Simulation summary

Calculations on AuSn$_{4}$ [I4$_{1}$/a, #88] with r²SCAN yield an average volume per atom of 26.1 Å³/atom. Measurements on AuSn4 (Aea2) find a volume of 24.84 Å³/atom (diffraction).